MnVO4(100) surface in Pmn21, #31, slab thickness = 4.3 Å; WC (remark: doubtful: it includes the strain energy of another functional's geometry); surface energy 1.25 J/m2
hexagonal WN in P-6m2, #187; GGA-PBEsol; cell volume per atom 10.1 Å3/atom; vs expt.: volume = 10.23 Å³/atom (diffraction)
Cd3SSeTe in Imm2, (010) surface, 8.8 Å film; HSE06@PBE; calculated min. direct gap 1.845 eV
ZrSnGe2O8 in P-1, #2; MACE-MPA-0 (machine-learned potential); bulk modulus K 211 GPa
IrNiGe2(100) surface in Pmn21, #31, slab thickness = 7.3 Å; SevenNet-l3i5 (machine-learned potential); surface energy 1.20 J/m2
Al4As3Sb in Amm2; GGA-PBEsol; formation energy -0.33 eV atom⁻¹
YF3(010) surface in Pnma, #62, slab thickness = 3.5 Å; GGA-PBE; electron affinity 2.32 eV
LiGaS2 in R3m, #160; GGA-PBE; cell volume per atom 18.4 Å3/atom; vs expt.: LiGaS2 (Pna21): volume = 20.01 Å³/atom (diffraction)